Simulation summary

Compound	Symmetry	Case	Theory	Result	measured
hexagonal Mo3ReS8	P-6m2	biaxially strained by +3% in the (0001) plane	PBE+D3(BJ)	unit-cell parameter a 3.242 Å; unit-cell parameter c 23.75 Å; crystallographic density Dx 5.613 g/cm³; average nearest-neighbour interatomic distance 2.412 Å; shortest Mo–neighbor distance in the first coordination shell 2.420 Å; maximum first-shell Mo–neighbour separation r_max 2.421 Å	-
hexagonal MoMnZnAl9	P-6m2	-	DFT-PBE	unit-cell parameter a 8.758 Å; unit-cell parameter c 2.901 Å; crystallographic density Dx 3.957 g/cm³; average nearest-neighbour interatomic distance 2.638 Å	-
tetragonal GeBiGaSe4	I-4m2	-	DFT-PBE	unit-cell parameter a 5.719 Å; unit-cell parameter c 10.89 Å; crystallographic density Dx 6.220 g/cm³; average nearest-neighbour interatomic distance 2.740 Å; shortest Ga–neighbor distance in the first coordination shell 2.575 Å; maximum first-shell Ga–neighbour separation r_max 2.863 Å	-
monoclinic Pb2WO5	C2/m	-	DFT-PBEsol	unit-cell parameter a 14.17 Å; b 5.812 Å; unit-cell parameter c 7.338 Å; crystallographic density Dx 8.086 g/cm³; average nearest-neighbour interatomic distance 1.986 Å; conventional-cell β 112.7 degrees	a = 14.213, b = 5.801, c = 7.348 Å (single crystal, 297 K, single-crystal X-ray diffraction, on the paper's own axes)